Simulation summary

Experiment gives SrHfO3 (Pnma) a band gap of 6.1 eV (film, spectroscopic ellipsometry). DFT-HSE06 gives SrHfO3 (Im-3) a calculated direct band gap of 5.74 eV.
When AsI3 (R-3) is measured, the volume is 40.19 Å³/atom (diffraction). r2SCAN+D4 gives AsI3 (P-1) a cell volume per atom of 40.2 Å3/atom.